Crystal & Symmetry & System & Method & Remark & Result & experimental value \\
\hline
ScCo3B2 & P6/mmm & - & revPBE & - & density of states N(E) averaged over approximately EF ± 0.2 eV 0.561 states/eV per atom & - \\
BiSbO4 & P21/c & - & B3LYP & - & calculated bandgap 3.15 eV & - \\
trigonal HfSi3C2Ge2 & P3m1 & - & DFT-PBE & - & density of states N(E) averaged over approximately EF ± 0.2 eV 0.274 states/eV per atom & - \\
ZrSn2S6 & - & ultrathin sheet & DFT (LDA) & - & average electron effective mass 0.60 m0 & - \\
orthorhombic V2CrB & Pnma & - & DFT-PBE & - & highest spin moment of any atom 0.000 μB & - \\
rhombohedral HfSiC2 & R3m & - & DFT-PBEsol & - & mean atomic volume 13.0 Å³ per atom & - \\
brucite H2MgO2 & P-3m1 & - & rVV10 & - & D_calc 2.388 g/cm3; mean nearest-neighbour distance 1.200 Å; unit-cell parameter a 3.170 Å; c 4.659 Å; average distance from the Mg site to its 6 nearest neighbors 2.107 Å & density 2.4 g/cm³ (293 K), a = 3.12, c = 4.73 Å (CdI2 type (C6)) \\
hexagonal Sc6FeSb2 & P-62m & under biaxial strain of -3% in the (0001) plane & DFT-PBE & - & density of states N(E) averaged over approximately EF ± 0.2 eV 0.909 states/eV per atom & - \\
trigonal ordered Hf0.25Zr0.25Ti0.5S2 & P3m1 & - & optB88-vdW & - & calculated minimum direct band gap 0.416 eV & - \\
double perovskite BYNO & - & shear strain of +5.4% between the [110] and [001] directions & DFT-PBE & without LO-TO splitting & highest Γ-point phonon frequency 773 1/cm & unstrained Ba2YNbO6 (Fm-3m): highest zone-centre phonon 806 cm⁻¹ (powder, Raman) \\
trigonal InGa2As3 & P3m1 & - & r2SCAN+rVV10 & - & calculated minimum direct band gap 0.314 eV & - \\
β-copper mercury iodide & - & +2.4% axial strain along [110] at fixed cross-section & GFN1-xTB (tight binding) & - & average electron effective mass 0.26 m0 & - \\
zinc-blende indium antimonide & - & - & DFT-PBE & - & mean atomic volume 36.5 Å³ per atom & volume 33.85 Å³/atom (diffraction) \\
rhombohedral ordered In0.5Ga0.5AlO3 & R3 & (0001) in-plane biaxial strain of +2.4%, no out-of-plane cell relaxation & WC & - & average electron effective mass 0.25 m0 & - \\
rhombohedral scandium aluminate & R-3c & under 5 GPa pressure & DFT-r2SCAN & - & average electron effective mass 2.24 m0 & - \\
rhombohedral ordered BaS0.5Te0.5 & R-3m & under biaxial strain of -1.5% in the (0001) plane & PBEsol+D3 & - & mean atomic volume 35.4 Å³ per atom & - \\